Simulation summary

When MgCd3S4 (magnesium cadmium sulfide) (space group Amm2) (-1.5% strain applied along the [001] axis) is calculated with DFT (LDA), the E(ε) − E(0) is 0.432 meV per atom and the uniaxial stress (+ tensile, − compressive) is -0.383 GPa. When Ga4P3Sb (space group R3m) (on the lattice of In4P3Sb) is calculated with DFT (PBEsol), the mean nearest-neighbour distance is 2.544 angstrom and the mean bond length between the Ga site and its 4 nearest neighbours is 2.618 angstrom. We ran DFT (r2SCAN) on a 2D form of MoReSe4 (molybdenum rhenium selenide) and found that its work function Φ is 4.47 eV. When YScAlN3 (yttrium scandium aluminum nitride) (space group P3m1) (biaxially strained by +1.5% in the (0001) plane) is calculated with DFT (PBEsol), the out-of-plane strain normal to (0001) is -0.688 %. When boron nitride (BN) (space group P-6m2) is calculated with rev-vdW-DF2, the energy per atom referenced to the P63/mmc structure is -2.47 meV per atom. Measurements on MgCO3 (R-3c) find a static permittivity of 8.1 (298 K). When magnesite (magnesium carbonate) (space group R-3c) is calculated with DFT (r2SCAN), the static dielectric constant κ is 6.5. Experiment gives V3Si (Pm-3n) a volume of 13.24 Å³/atom (diffraction). When A15 V3Si (space group Pm-3n) is calculated with PET-OMat-S (machine-learned potential), the V/N is 13.0 Å^3/atom. In experiments on Ga0.5In0.5P (alloy, F-43m), the band gap is 1.9 eV (298 K, direct, random alloy (disordered Ga/In)). When InGaP2 (indium gallium phosphide) (space group P3m1) is calculated with r2SCAN0, the computed lowest direct bandgap is 2.162 eV.